* GeO2 in Pna2_1, orthorhombic: PET-MAD-S 1.6 (machine-learned potential) volume 15 Å³ per atom; vs experiment: GeO2 (P42/mnm): volume = 9.26 Å³/atom (diffraction)
* LaZr2Zn in P4/mmm: SevenNet-l3i5 (machine-learned potential) formation energy 0.0 eV per atom